Simulation summary

crystal	symmetry	system	observed	functional	remark	result
sulvanite-type TaCu₃S₄	P-43m	iodine dopant on a sulfur site, sublattice concentration 1/16	undoped TaCu3S4 (P-43m): band gap = 2.83 eV (powder, optical spectroscopy)	GGA-PBEsol	doubtful: the moment doesn't fit the electron count, so bands are partly filled on this k-mesh	calculated largest E_g near the Fermi energy 1.586 eV; calculated energy of the lowest unoccupied state relative to the highest occupied state 0.000 eV
(010)-oriented NbTaO₅ surface	Cm	d_slab = 9.6 Å	-	vdW-DF-C09	doubtful: it includes the strain energy of another functional's geometry	surface formation energy 1.0 J m-2
Ta₂ZrC₃	P2/m	neutral tantalum vacancy (site 1 of 3), 24-atom supercell, referenced to the pure elements	-	GGA-PBEsol	-	E_f 6.0 eV
(001)-oriented TiO₂ surface	Pnma	d_slab = 18.1 Å	TiO2 (P42/mnm): ionisation energy = 7.36 eV (single crystal, (001) face, photoelectron spectroscopy)	GGA-PBE	-	VBM depth below vacuum 6.6 eV
Cd4Hg4Te3SSe4	R3m	-	-	PET-OMAD-S (machine-learned potential)	-	Hill-averaged shear modulus G_H 12.46 GPa; Hill-averaged Young's modulus 34.27 GPa; C11 67.72 GPa; C12 37.43 GPa; C13 33.25 GPa; C33 71.05 GPa
FeLaSi	P4/nmm	neutral lanthanum vacancy, supercell of 24 atoms	-	GGA-PBEsol	-	mean density of states in a window of roughly ±0.4 eV centred on E_F 0.911 states/eV per atom
TiSiC2	P63mc	(11-20) surface, 8.0 Å film	-	optB88-vdW	-	VBM depth below vacuum 4.6 eV
Ag2P2Te3S3	Cm	-	-	GGA-PBE	-	volume per atom 29 Å3/atom
ordered Sn₀.₂₅Ge₀.₇₅I₂	R-3m	-	-	LDA	-	formation energy -0.7 eV atom⁻¹
Al₃Ru₂Co	P-3m1	-	-	r²SCAN	-	mixing energy relative to RuAl and CoAl in the Pm-3m structure -6.156 meV/atom
(110)-oriented Cu surface	-	d_slab = 5.0 Å	-	GGA-PBEsol	-	mean NN distance 2.453 Å; extent of the slab's atomic coordinates along the surface normal 3.609 Å; separation of the closest pair of atoms 2.453 Å
(100)-oriented TaTiGe₂Si₂ surface	C2	d_slab = 4.2 Å	-	GGA-PBE	-	mean density of states in a window of roughly ±0.2 eV centred on E_F 0.474 states/eV per atom